α-cristobalite silica [P41212, no. 92] by r²SCAN+rVV10 => cell volume per atom 13.5 Å3/atom [expt.: volume 14.36 Å³/atom (301 K, diffraction)]
Ca2ZnGe3 [P63/mmc, no. 194] by r²SCAN => cell volume per atom 22.2 Å3/atom
PdSnTe [Pca21, no. 29] by r²SCAN+rVV10 => cell volume per atom 23.3 Å3/atom
Sr2Pd2In [C2/c] by r²SCAN => cell volume per atom 25.7 Å3/atom [expt.: volume 25.54 Å³/atom (diffraction)]
Ba2Bi [I4/mmm] by r²SCAN => cell volume per atom 45.5 Å3/atom
(H3O)PbI3 [P63, no. 173] by r²SCAN => cell volume per atom 29.7 Å3/atom
CaGa2N2 [P-6m2, no. 187] by HSE => cell volume per atom 13.2 Å3/atom
Lu2Fe2Ga [Immm, no. 71] by r²SCAN => cell volume per atom 18.3 Å3/atom